Calculated properties

With PET-OMat-S (machine-learned potential), we obtain for CuAsSe (space group Pbcn) a volume of 22.0 Å3/atom. In experiments on it, the volume is 21.29 Å³/atom (diffraction).
Calculations on intermetallic FeZn13 (space group C2/m) ((001) biaxial strain, ε = -1.2%) with PBEsol (remark: doubtful) yield an energy relative to the unstrained structure of 2.428 meV per atom.
With PET-MAD-S 1.6 (machine-learned potential), we obtain for Ga6As3P2Sb (space group Cm) (+2% uniaxial strain along [001]) a volume of 23.3 Å3/atom.
Calculations on the strontium copper oxide SrCu2O2 (space group I4_1/amd) (under biaxial strain of +1.5% in the (110) plane, other dimensions fixed) with HSE06 yield a calculated band gap of 3.27 eV. When unstrained SrCu2O2 (tetragonal, I41/amd) is measured, the band gap is 3.3 eV (direct).
Calculations on intermetallic Sc4ZrCd5 (space group P4/mmm) (in the Sc4ZrZn5 lattice) with rev-vdW-DF2 yield a DOS within ~0.2 eV of EF of 1.123 states/eV per atom.
With LDA, we obtain for TlVS2O8 (space group C2/m) a DOS within ~0.4 eV of EF of 0.288 states/eV per atom, a spin polarization near EF of 100 % and a maximum spin magnetic moment on a single atom of 1.826 Bohr magnetons.
With evGW0@r²SCAN, we obtain for rock-salt YN (space group Fm-3m) a calculated band gap of 0.89 eV. Experimentally, YN (Fm-3m) has a band gap of 1.5 eV.
Calculations on the hafnium zirconium oxide HfZr3O8 (space group P1) with PBEsol yield a volume of 11.1 Å3/atom.
With PET-OMat-S (machine-learned potential), we obtain for the cobalt lithium cadmium silicide Co6Li2CdSi3 (space group Cmmm) a volume of 11.7 Å3/atom.
Calculations on the magnesium gallium oxide MgGa2O4 (space group Pnma) (+1.12% [100]/[010] shear strain) with PET-OMAD-S (machine-learned potential) yield an energy relative to the unstrained structure of 0.207 meV per atom and a shear stress σs of 0.614 GPa.
With PBEsol, we obtain for In2Al4P3As3 (space group P3m1) a ΔEf of -0.38 eV/atom.
With r²SCAN, we obtain for USn3 (space group Pm-3m) (remark: not the ground state; doubtful) a spin polarization near EF of 24.86 %, a GH of 30.24 GPa, a modulus of elasticity (Hill average) of 77.88 GPa, an elastic stiffness coefficient c11 of 95.25 GPa, an elastic stiffness coefficient c12 of 44.03 GPa and an elastic stiffness coefficient c44 of 33.79 GPa.
Calculations on NaAs3O4Br2 (space group Amm2) (in the NaSb3O4Br2 lattice) with HSE06 yield a calculated minimum direct energy gap of 1.943 eV.
Calculations on intermetallic Pd2Cu3Au3 (space group P2/m) with MACE-MPA-0 (machine-learned potential) yield a ΔEf of -0.04 eV/atom.
With r²SCAN, we obtain for the cadmium mercury sulfide Cd3HgS4 (space group Pm-3m) a volume of 20.5 Å3/atom.
With PET-OMat-S (machine-learned potential), we obtain for intermetallic La3Cu4Ga4 (space group I-43m) a volume of 20.4 Å3/atom.
Calculations on intermetallic WFe2Pt (space group I-4m2) with EAM (force field) yield a volume of 13.3 Å3/atom.
With HSE12s, we obtain for intermetallic SrMgAg2In2 (space group P-3m1) ((0001) biaxial strain, ε = +0.5%) a volume of 25.6 Å3/atom.
Calculations on intermetallic AuAgPd2In (space group R3m) with PBEsol yield a ΔEf of -0.07 eV/atom.
With r²SCAN+D3(BJ), we obtain for C2H12F6N6Ti (space group C2/m) (remark: without LO-TO splitting) an ω_max(Γ) of 3573 1/cm.
With GW (G0W0@r²SCAN), we obtain for rhombohedral InSe (under biaxial strain of +2.4% in the (10-10) plane, other dimensions fixed) a calculated band gap of 1.38 eV. When unstrained InSe (R3m) is measured, the band gap is 1.26 eV (300 K, Photoluminescence).
Calculations on the lithium barium silver phosphide LiBa2AgP2 (space group P-6m2) with SOGGA11 yield a θD from elastic constants of 268.9 K.
With HSE03, we obtain for the calcium silver sulfide CaAg2S2 (space group P-3m1) (under 10 GPa pressure) a calculated band gap of 1.86 eV.
Calculations on LuCl3 (space group P63/m) with HSE06+D3 (remark: doubtful: it relaxed to a cell whose proportions differ from the given one's by over 8%) yield a calculated band gap of 5.46 eV.